potassium chloride was studied in GW (G0W0@PBE), where its calculated smallest direct gap equals 8.140 eV. When it is measured, the band gap is 8.48 eV (NaCl structure).
Within DFT (LDA), gallium(III) arsenide (pressurized to 3 GPa) is found to have a calculated smallest direct gap of 0.425 eV. Experiment gives GaAs (zincblende, F-43m) at ambient pressure a band gap of 1.42 eV (300 K, spectroscopic ellipsometry).